DFT results

formula & symmetry & experiment & theory & volume per atom [Å3/atom] \\
\hline
AlAuPt$_{2}$ & P4/mbm & - & r2SCAN & 15.3 \\
MgBi$_{4}$S$_{7}$ & Cm & - & r2SCAN+rVV10 & 24.9 \\
CdLi$_{4}$Si$_{2}$Te$_{3}$Se$_{4}$ & C2 & - & r2SCAN+rVV10 & 25.8 \\
MgAl2SnN4 & Pmn21 & - & r2SCAN & 12.0 \\
Ca2ScRhO6 & P21/c & - & r2SCAN & 11.8 \\
La$_{2}$NaSb$_{3}$SeI & C2/m & - & r2SCAN+rVV10 & 29.8 \\
GeNb3S6 & P6322 & GeNb3S6 (P63/mcm): volume = 19.47 Å³/atom (diffraction) & r2SCAN+rVV10 & 19.5 \\
HgMg$_{38}$S$_{39}$ & P4 & - & r2SCAN & 18.2 \\
Ti$_{3}$GaNdPb$_{2}$SrO$_{12}$ & P2$_{1}$ & - & r2SCAN & 12.0 \\
BaThSiO5 & P21/c & - & r2SCAN & 15.6 \\
Co$_{2}$Ge$_{3}$SbO$_{12}$ & Cmm2 & - & r2SCAN+U & 9.5 \\
Ag7Ga6Te13 & C2221 & - & r2SCAN & 30.7 \\